Mn2(PO4)F (C2/c): theory against experiment

### Volume
| source | value | notes |
|---|---|---|
| r2SCAN+U | 12 Å³/atom | calculated |
| r2SCAN+rVV10 | 11.78 Å³/atom | calculated |
| expt. | 11.56 Å³/atom | diffraction |
| expt. | 11.92 Å³/atom | diffraction |

### Curie-Weiss temperature
| source | value | notes |
|---|---|---|
| r2SCAN+U | -37 K | calculated |
| expt. | -50 K | Curie-Weiss fit above about 100 K, magnetic susceptibility |